First-principles data

## CuBe₃BS₅ (space group P1), temperature: 300
Boltzmann equation in PET-MAD, on a structure that the potential relaxed and DFT didn't results
coherence fraction κC/κL at room temperature (MLIP, BTE): 1.15 %
4-phonon scattering normalised by total scattering for heat-transporting modes at room temperature (phonon Boltzmann equation, MLFF): 5.5 %
cutoff MFP giving half of the total lattice thermal conductivity at room temperature by the BTE with a machine-learned force field: 186.6 nm
lattice thermal conductivity along the a axis at room temperature from the Boltzmann transport equation with a machine learning interatomic potential: 16.57 W/mK
BTE-calculated LTC along the b axis at room temperature using a machine-learning force field (MLFF): 15.25 W/mK
MLIP-based BTE lattice thermal conductivity along c at room temperature: 17.33 W/mK

## KNaLa₂Zn₄As₄O₂ (space group P4mm), temperature: 300
Boltzmann equation in PET-MAD, on a structure that the potential relaxed and DFT didn't results
coherence fraction κC/κL at room temperature (MLIP, BTE): 6.70 %
4-phonon scattering normalised by total scattering for heat-transporting modes at room temperature (phonon Boltzmann equation, MLFF): 8.8 %
cutoff MFP giving half of the total lattice thermal conductivity at room temperature by the BTE with a machine-learned force field: 10.4 nm
lattice thermal conductivity along the a axis at room temperature from the Boltzmann transport equation with a machine learning interatomic potential: 3.75 W/mK
BTE-calculated LTC along the b axis at room temperature using a machine-learning force field (MLFF): 3.75 W/mK
MLIP-based BTE lattice thermal conductivity along c at room temperature: 0.56 W/mK

## yttrium disulfide (space group P2₁/c), temperature: 300
Boltzmann equation in PET-MAD, on a structure that the potential relaxed and DFT didn't results
coherence fraction κC/κL at room temperature (MLIP, BTE): 7.24 %
4-phonon scattering normalised by total scattering for heat-transporting modes at room temperature (phonon Boltzmann equation, MLFF): 6.7 %
cutoff MFP giving half of the total lattice thermal conductivity at room temperature by the BTE with a machine-learned force field: 11.4 nm
lattice thermal conductivity along the a axis at room temperature from the Boltzmann transport equation with a machine learning interatomic potential: 2.62 W/mK
BTE-calculated LTC along the b axis at room temperature using a machine-learning force field (MLFF): 3.29 W/mK
MLIP-based BTE lattice thermal conductivity along c at room temperature: 2.73 W/mK

## ThZr₂GeO₈ (space group P-42₁c), temperature: 300
Boltzmann equation in PET-MAD, on a structure that the potential relaxed and DFT didn't results
coherence fraction κC/κL at room temperature (MLIP, BTE): 11.63 %
4-phonon scattering normalised by total scattering for heat-transporting modes at room temperature (phonon Boltzmann equation, MLFF): 3.6 %
cutoff MFP giving half of the total lattice thermal conductivity at room temperature by the BTE with a machine-learned force field: 16.1 nm
lattice thermal conductivity along the a axis at room temperature from the Boltzmann transport equation with a machine learning interatomic potential: 4.79 W/mK
BTE-calculated LTC along the b axis at room temperature using a machine-learning force field (MLFF): 4.79 W/mK
MLIP-based BTE lattice thermal conductivity along c at room temperature: 2.22 W/mK

## HgIn₂SnP₄ (space group I-42m), temperature: 300, grain: 50
Boltzmann equation in PET-MAD, on a structure that the potential relaxed and DFT didn't results
coherence fraction κC/κL at room temperature (MLIP, BTE): 0.77 %
4-phonon scattering normalised by total scattering for heat-transporting modes at room temperature (phonon Boltzmann equation, MLFF): 20.3 %
cutoff MFP giving half of the total lattice thermal conductivity at room temperature by the BTE with a machine-learned force field: 108.6 nm
lattice thermal conductivity along the a axis at room temperature from the Boltzmann transport equation with a machine learning interatomic potential: 8.63 W/mK
BTE-calculated LTC along the b axis at room temperature using a machine-learning force field (MLFF): 8.63 W/mK
MLIP-based BTE lattice thermal conductivity along c at room temperature: 8.15 W/mK

## Na₄Cu₆O₅ (space group P31c), temperature: 300
Boltzmann equation in PET-MAD, on a structure that the potential relaxed and DFT didn't results
coherence fraction κC/κL at room temperature (MLIP, BTE): 36.43 %
4-phonon scattering normalised by total scattering for heat-transporting modes at room temperature (phonon Boltzmann equation, MLFF): 12.6 %
cutoff MFP giving half of the total lattice thermal conductivity at room temperature by the BTE with a machine-learned force field: 8.2 nm
lattice thermal conductivity along the a axis at room temperature from the Boltzmann transport equation with a machine learning interatomic potential: 0.92 W/mK
BTE-calculated LTC along the b axis at room temperature using a machine-learning force field (MLFF): 0.92 W/mK
MLIP-based BTE lattice thermal conductivity along c at room temperature: 0.92 W/mK

## Ca₄PbO₅ (space group P2₁/c), temperature: 300
Boltzmann equation in PET-MAD, on a structure that the potential relaxed and DFT didn't results
coherence fraction κC/κL at room temperature (MLIP, BTE): 33.28 %
4-phonon scattering normalised by total scattering for heat-transporting modes at room temperature (phonon Boltzmann equation, MLFF): 6.1 %
cutoff MFP giving half of the total lattice thermal conductivity at room temperature by the BTE with a machine-learned force field: 18.9 nm
lattice thermal conductivity along the a axis at room temperature from the Boltzmann transport equation with a machine learning interatomic potential: 2.51 W/mK
BTE-calculated LTC along the b axis at room temperature using a machine-learning force field (MLFF): 3.96 W/mK
MLIP-based BTE lattice thermal conductivity along c at room temperature: 2.35 W/mK

## KAcO₂ (space group P2₁/c), temperature: 300
Boltzmann equation in PET-MAD, on a structure that the potential relaxed and DFT didn't results
coherence fraction κC/κL at room temperature (MLIP, BTE): 8.00 %
4-phonon scattering normalised by total scattering for heat-transporting modes at room temperature (phonon Boltzmann equation, MLFF): 7.0 %
cutoff MFP giving half of the total lattice thermal conductivity at room temperature by the BTE with a machine-learned force field: 29.9 nm
lattice thermal conductivity along the a axis at room temperature from the Boltzmann transport equation with a machine learning interatomic potential: 2.00 W/mK
BTE-calculated LTC along the b axis at room temperature using a machine-learning force field (MLFF): 2.41 W/mK
MLIP-based BTE lattice thermal conductivity along c at room temperature: 2.86 W/mK

## Ga₃O₃N (space group R-3m), temperature: 300
Boltzmann equation in PET-MAD, on a structure that the potential relaxed and DFT didn't results
coherence fraction κC/κL at room temperature (MLIP, BTE): 4.17 %
4-phonon scattering normalised by total scattering for heat-transporting modes at room temperature (phonon Boltzmann equation, MLFF): 11.9 %
cutoff MFP giving half of the total lattice thermal conductivity at room temperature by the BTE with a machine-learned force field: 97.6 nm
lattice thermal conductivity along the a axis at room temperature from the Boltzmann transport equation with a machine learning interatomic potential: 14.01 W/mK
BTE-calculated LTC along the b axis at room temperature using a machine-learning force field (MLFF): 14.01 W/mK
MLIP-based BTE lattice thermal conductivity along c at room temperature: 16.81 W/mK

## NiO (space group Fm-3m), temperature: 300, grain: 20
Boltzmann equation in PET-OMat, on a structure that the potential relaxed and DFT didn't results
coherence fraction κC/κL at room temperature (MLIP, BTE): 1.00 %
4-phonon scattering normalised by total scattering for heat-transporting modes at room temperature (phonon Boltzmann equation, MLFF): 15.0 %
cutoff MFP giving half of the total lattice thermal conductivity at room temperature by the BTE with a machine-learned force field: 152.6 nm
lattice thermal conductivity along the a axis at room temperature from the Boltzmann transport equation with a machine learning interatomic potential: 32.43 W/mK
BTE-calculated LTC along the b axis at room temperature using a machine-learning force field (MLFF): 32.43 W/mK
MLIP-based BTE lattice thermal conductivity along c at room temperature: 32.43 W/mK
observed: thermal conductivity 30 W/(m K) (300 K), thermal conductivity 0.4 W/(cm K) (273 K)

## ZrSnO₄ (space group Cmmm), temperature: 300
Boltzmann equation in PET-MAD, on a structure that the potential relaxed and DFT didn't results
coherence fraction κC/κL at room temperature (MLIP, BTE): 0.98 %
4-phonon scattering normalised by total scattering for heat-transporting modes at room temperature (phonon Boltzmann equation, MLFF): 4.0 %
cutoff MFP giving half of the total lattice thermal conductivity at room temperature by the BTE with a machine-learned force field: 53.9 nm
lattice thermal conductivity along the a axis at room temperature from the Boltzmann transport equation with a machine learning interatomic potential: 25.49 W/mK
BTE-calculated LTC along the b axis at room temperature using a machine-learning force field (MLFF): 23.31 W/mK
MLIP-based BTE lattice thermal conductivity along c at room temperature: 38.08 W/mK

## Sr₆Cu₂O₉ (space group P4/mnc), temperature: 300
Boltzmann equation in PET-MAD, on a structure that the potential relaxed and DFT didn't results
coherence fraction κC/κL at room temperature (MLIP, BTE): 41.68 %
4-phonon scattering normalised by total scattering for heat-transporting modes at room temperature (phonon Boltzmann equation, MLFF): 22.3 %
cutoff MFP giving half of the total lattice thermal conductivity at room temperature by the BTE with a machine-learned force field: 1.4 nm
lattice thermal conductivity along the a axis at room temperature from the Boltzmann transport equation with a machine learning interatomic potential: 1.13 W/mK
BTE-calculated LTC along the b axis at room temperature using a machine-learning force field (MLFF): 1.13 W/mK
MLIP-based BTE lattice thermal conductivity along c at room temperature: 1.07 W/mK

## LuGaO₃ (space group P6₃cm), temperature: 300
Boltzmann equation in PET-MAD, on a structure that the potential relaxed and DFT didn't results
coherence fraction κC/κL at room temperature (MLIP, BTE): 4.31 %
4-phonon scattering normalised by total scattering for heat-transporting modes at room temperature (phonon Boltzmann equation, MLFF): 4.0 %
cutoff MFP giving half of the total lattice thermal conductivity at room temperature by the BTE with a machine-learned force field: 102.7 nm
lattice thermal conductivity along the a axis at room temperature from the Boltzmann transport equation with a machine learning interatomic potential: 12.64 W/mK
BTE-calculated LTC along the b axis at room temperature using a machine-learning force field (MLFF): 12.64 W/mK
MLIP-based BTE lattice thermal conductivity along c at room temperature: 15.69 W/mK

## cadmium germanium arsenide (space group I-42d), temperature: 300, grain: 50
Boltzmann equation in PET-MAD, on a structure that the potential relaxed and DFT didn't results
coherence fraction κC/κL at room temperature (MLIP, BTE): 1.53 %
4-phonon scattering normalised by total scattering for heat-transporting modes at room temperature (phonon Boltzmann equation, MLFF): 11.3 %
cutoff MFP giving half of the total lattice thermal conductivity at room temperature by the BTE with a machine-learned force field: 257.3 nm
lattice thermal conductivity along the a axis at room temperature from the Boltzmann transport equation with a machine learning interatomic potential: 8.21 W/mK
BTE-calculated LTC along the b axis at room temperature using a machine-learning force field (MLFF): 8.21 W/mK
MLIP-based BTE lattice thermal conductivity along c at room temperature: 8.40 W/mK
observed: thermal conductivity 4.18 W/(m K) (single crystal, in the basal plane), thermal conductivity 4 W/(m K) (chalcopyrite)

## NaAl2GeAs (space group P3m1), temperature: 300
Boltzmann equation in PET-MAD, on a structure that the potential relaxed and DFT didn't results
coherence fraction κC/κL at room temperature (MLIP, BTE): 1.61 %
4-phonon scattering normalised by total scattering for heat-transporting modes at room temperature (phonon Boltzmann equation, MLFF): 12.4 %
cutoff MFP giving half of the total lattice thermal conductivity at room temperature by the BTE with a machine-learned force field: 27.6 nm
lattice thermal conductivity along the a axis at room temperature from the Boltzmann transport equation with a machine learning interatomic potential: 7.00 W/mK
BTE-calculated LTC along the b axis at room temperature using a machine-learning force field (MLFF): 7.00 W/mK
MLIP-based BTE lattice thermal conductivity along c at room temperature: 1.67 W/mK

## YWB4 (space group Pbam), temperature: 300
Boltzmann equation in PET-OMat, on a structure that the potential relaxed and DFT didn't results
coherence fraction κC/κL at room temperature (MLIP, BTE): 0.63 %
4-phonon scattering normalised by total scattering for heat-transporting modes at room temperature (phonon Boltzmann equation, MLFF): 2.4 %
cutoff MFP giving half of the total lattice thermal conductivity at room temperature by the BTE with a machine-learned force field: 174.2 nm
lattice thermal conductivity along the a axis at room temperature from the Boltzmann transport equation with a machine learning interatomic potential: 32.87 W/mK
BTE-calculated LTC along the b axis at room temperature using a machine-learning force field (MLFF): 32.60 W/mK
MLIP-based BTE lattice thermal conductivity along c at room temperature: 42.95 W/mK

## YScTe₂Se₂ (space group P-1), temperature: 300
Boltzmann equation in PET-MAD, on a structure that the potential relaxed and DFT didn't results
coherence fraction κC/κL at room temperature (MLIP, BTE): 18.09 %
4-phonon scattering normalised by total scattering for heat-transporting modes at room temperature (phonon Boltzmann equation, MLFF): 9.9 %
cutoff MFP giving half of the total lattice thermal conductivity at room temperature by the BTE with a machine-learned force field: 9.5 nm
lattice thermal conductivity along the a axis at room temperature from the Boltzmann transport equation with a machine learning interatomic potential: 0.95 W/mK
BTE-calculated LTC along the b axis at room temperature using a machine-learning force field (MLFF): 0.97 W/mK
MLIP-based BTE lattice thermal conductivity along c at room temperature: 0.93 W/mK

## CeHf₇O₁₆ (space group P1), temperature: 300
Boltzmann equation in PET-OMat, on a structure that the potential relaxed and DFT didn't results
coherence fraction κC/κL at room temperature (MLIP, BTE): 13.08 %
4-phonon scattering normalised by total scattering for heat-transporting modes at room temperature (phonon Boltzmann equation, MLFF): 4.4 %
cutoff MFP giving half of the total lattice thermal conductivity at room temperature by the BTE with a machine-learned force field: 30.6 nm
lattice thermal conductivity along the a axis at room temperature from the Boltzmann transport equation with a machine learning interatomic potential: 5.06 W/mK
BTE-calculated LTC along the b axis at room temperature using a machine-learning force field (MLFF): 5.04 W/mK
MLIP-based BTE lattice thermal conductivity along c at room temperature: 5.31 W/mK

## K₂CdZn₂GeTe₆ (space group C2/c), temperature: 300
Boltzmann equation in PET-MAD, on a structure that the potential relaxed and DFT didn't results
coherence fraction κC/κL at room temperature (MLIP, BTE): 53.88 %
4-phonon scattering normalised by total scattering for heat-transporting modes at room temperature (phonon Boltzmann equation, MLFF): 15.1 %
cutoff MFP giving half of the total lattice thermal conductivity at room temperature by the BTE with a machine-learned force field: 4.7 nm
lattice thermal conductivity along the a axis at room temperature from the Boltzmann transport equation with a machine learning interatomic potential: 0.37 W/mK
BTE-calculated LTC along the b axis at room temperature using a machine-learning force field (MLFF): 0.29 W/mK
MLIP-based BTE lattice thermal conductivity along c at room temperature: 0.18 W/mK

## Sr₃MgZn₂Mn₂Pt₄O₁₈ (space group C2/m), temperature: 300
Boltzmann equation in PET-OMat, on a structure that the potential relaxed and DFT didn't results
coherence fraction κC/κL at room temperature (MLIP, BTE): 7.07 %
4-phonon scattering normalised by total scattering for heat-transporting modes at room temperature (phonon Boltzmann equation, MLFF): 5.7 %
cutoff MFP giving half of the total lattice thermal conductivity at room temperature by the BTE with a machine-learned force field: 18.6 nm
lattice thermal conductivity along the a axis at room temperature from the Boltzmann transport equation with a machine learning interatomic potential: 6.51 W/mK
BTE-calculated LTC along the b axis at room temperature using a machine-learning force field (MLFF): 6.89 W/mK
MLIP-based BTE lattice thermal conductivity along c at room temperature: 1.96 W/mK

## KZn₂ScO₄ (space group R-3m), temperature: 300
Boltzmann equation in PET-MAD, on a structure that the potential relaxed and DFT didn't results
coherence fraction κC/κL at room temperature (MLIP, BTE): 2.09 %
4-phonon scattering normalised by total scattering for heat-transporting modes at room temperature (phonon Boltzmann equation, MLFF): 7.3 %
cutoff MFP giving half of the total lattice thermal conductivity at room temperature by the BTE with a machine-learned force field: 26.9 nm
lattice thermal conductivity along the a axis at room temperature from the Boltzmann transport equation with a machine learning interatomic potential: 17.39 W/mK
BTE-calculated LTC along the b axis at room temperature using a machine-learning force field (MLFF): 17.39 W/mK
MLIP-based BTE lattice thermal conductivity along c at room temperature: 5.33 W/mK

## Al2BiSb (space group P-4m2), temperature: 300
Boltzmann equation in PET-MAD, on a structure that the potential relaxed and DFT didn't results
coherence fraction κC/κL at room temperature (MLIP, BTE): 0.11 %
4-phonon scattering normalised by total scattering for heat-transporting modes at room temperature (phonon Boltzmann equation, MLFF): 17.6 %
cutoff MFP giving half of the total lattice thermal conductivity at room temperature by the BTE with a machine-learned force field: 221.6 nm
lattice thermal conductivity along the a axis at room temperature from the Boltzmann transport equation with a machine learning interatomic potential: 24.30 W/mK
BTE-calculated LTC along the b axis at room temperature using a machine-learning force field (MLFF): 24.30 W/mK
MLIP-based BTE lattice thermal conductivity along c at room temperature: 20.64 W/mK

## Rb2V2WTeO12 (space group C2), temperature: 300
Boltzmann equation in PET-MAD, on a structure that the potential relaxed and DFT didn't results
coherence fraction κC/κL at room temperature (MLIP, BTE): 31.08 %
4-phonon scattering normalised by total scattering for heat-transporting modes at room temperature (phonon Boltzmann equation, MLFF): 7.0 %
cutoff MFP giving half of the total lattice thermal conductivity at room temperature by the BTE with a machine-learned force field: 2.3 nm
lattice thermal conductivity along the a axis at room temperature from the Boltzmann transport equation with a machine learning interatomic potential: 1.62 W/mK
BTE-calculated LTC along the b axis at room temperature using a machine-learning force field (MLFF): 1.10 W/mK
MLIP-based BTE lattice thermal conductivity along c at room temperature: 1.88 W/mK

## CuIn₂PS₂ (space group P-4m2), temperature: 300
Boltzmann equation in PET-MAD, on a structure that the potential relaxed and DFT didn't results
coherence fraction κC/κL at room temperature (MLIP, BTE): 1.71 %
4-phonon scattering normalised by total scattering for heat-transporting modes at room temperature (phonon Boltzmann equation, MLFF): 21.2 %
cutoff MFP giving half of the total lattice thermal conductivity at room temperature by the BTE with a machine-learned force field: 141.6 nm
lattice thermal conductivity along the a axis at room temperature from the Boltzmann transport equation with a machine learning interatomic potential: 8.78 W/mK
BTE-calculated LTC along the b axis at room temperature using a machine-learning force field (MLFF): 8.78 W/mK
MLIP-based BTE lattice thermal conductivity along c at room temperature: 6.19 W/mK